* PdP2 [C2/c]: r2SCAN+rVV10 mean atomic volume 16.7 Å3/atom
* Sc₂Te₃ [C2/m, #12]: optB86b-vdW mean atomic volume 29.1 Å3/atom [measured: Sc2Te3 (Fddd): volume 29.41 Å³/atom (298 K, diffraction)]
* Ba2HfTe4 [Pbam]: r2SCAN+rVV10 mean atomic volume 37.5 Å3/atom
* BiGeTe3 [R-3]: HSE06 mean atomic volume 36.5 Å3/atom
* LaPr₄GaH₄ [P3̄m1, #164]: PBEsol mean atomic volume 21.4 Å3/atom
* Y3Ge7 [Cmmm]: r2SCAN mean atomic volume 20.7 Å3/atom
* YWB4 [Pbam]: r2SCAN+rVV10 mean atomic volume 10.6 Å3/atom
* Mg7Ge2Bi2 [P-4m2]: HSE06 mean atomic volume 25.8 Å3/atom